Simulation summary

With PBEsol+DMFT, we obtain for a neutral N vacancy in SrNi2Si2N (I4/mmm) (30-atom cell) a maximum dynamically screened moment of a d shell in the paramagnetic state of 0.052 μB and a highest instantaneous on-site magnetic moment of the d electrons of 0.974 μB. Calculations on a (001) film of TiCo (about 8 Å thick) with DFT-HSE06 yield a theoretical electronic band gap of 0.00 eV. Calculations on Sr2Pt8Sb5P7 (P1) with PET-OMat-S (machine-learned potential) yield a formation energy per atom of -0.66 eV atom⁻¹. Calculations on the (010) surface of MgMnBi2S4Cl2 (C2/m) (7.7 Å slab) with N12-SX (remark: not the ground state) yield an IP of 5.94 eV. With optB88-vdW, we obtain for a neutral calcium antisite on the barium site (site 1 of 5) in Ba5Ca (Amm2) (36 atoms/cell) an electronic density of states near the Fermi level (within about 0.4 eV) of 1.550 states/eV per atom. Calculations on Ti4CuBi2 (I4/mcm) with r2SCAN+SOC (remark: doubtful: it includes the strain energy of another functional's geometry) yield a formation energy per atom of -0.17 eV atom⁻¹. With MS-PBEl, we obtain for a neutral K interstitial in KLiHgF6 (P312) (27-atom cell, from the pure elements) (remark: doubtful: it includes the strain energy of another functional's geometry) a defect formation energy of -4.86 eV. With DFT-r2SCAN, we obtain for a neutral missing hafnium atom (next to 8 Fe) in Hf3Fe2Ni (P4/mmm) (supercell size: 24 atoms, reference: pure elements) a defect formation energy of 3.90 eV. Calculations on the (100) surface of Hg3STe2 (I-4m2) (6.7 Å slab) with DFT-r2SCAN yield an average nearest-neighbour interatomic distance of 2.675 Å, a vertical distance between the film's topmost and bottommost nuclei of 5.124 Å and a smallest interatomic separation of 2.524 Å. With DFT-HSE06, we obtain for the (010) surface of Hf2Se3 (C2/c) (16.7 Å slab) an electronic density of states near the Fermi level (within about 0.2 eV) of 0.416 states/eV per atom. With AM05, we obtain for Ta3Nb2Mo (Cmmm) an electronic density of states near the Fermi level (within about 0.4 eV) of 1.168 states/eV per atom. Calculations on Pb substituting for In in Ca2PdIn (P4/mmm) (1 in 8) with vdW-DF-cx yield an electronic density of states near the Fermi level (within about 0.4 eV) of 0.519 states/eV per atom. With DFT-PBEsol, we obtain for sodium iron trifluoride (Pnma) an atomic volume of 12.0 Å³/atom. When NaFeF3 (Cmcm) is measured, the volume is 11.95 Å³/atom (300 K, diffraction). Calculations on the (11-20) surface of Hf2CSb (P63/mmc) (5.1 Å slab) with r2SCAN+SOC yield a vacuum work function of 3.98 eV. Calculations on TiPdNiAu (I-4m2) with PET-OMat-S (machine-learned potential) yield an atomic volume of 14.7 Å³/atom. Calculations on the (11-20) surface of BaCo2F6 (P-31m) (5.3 Å film) with DFT-PBEsol yield an IP of 5.03 eV.